DFT results

[DFT (PBEsol)] 15R-zinc monosulfide (R3m, #160), starting from R3m structure 2: volume = 19 Å³ per atom [experimental value: volume = 19.85 Å³/atom (15-layer polytype, diffraction)]
[rigid-ion Morse (force field)] Mg3Zn5O8 (Pm), Pm order with 54% unlike pairs: volume = 12 Å³ per atom